PtFe [Pm-3m] by GGA-PBEsol (remark: not the ground state) -> largest spin moment on one atom 2.969 μB; vs observed: PtFe (P4/mmm): ordered moment = 2.8 μB (for Fe)
monoclinic WPtTe4 [P2/m, monoclinic] by r2SCAN+rVV10 -> formation energy -0.05 eV/atom
half-Heusler DyPdBi by SevenNet-l3i5 (machine-learned potential) (remark: not the ground state) -> volume 25.4 Å³/atom
orthorhombic NbMoO5 [Amm2, orthorhombic], -1.5% axial strain in the [001] direction by SevenNet-0 (machine-learned potential) -> volume 14.1 Å³/atom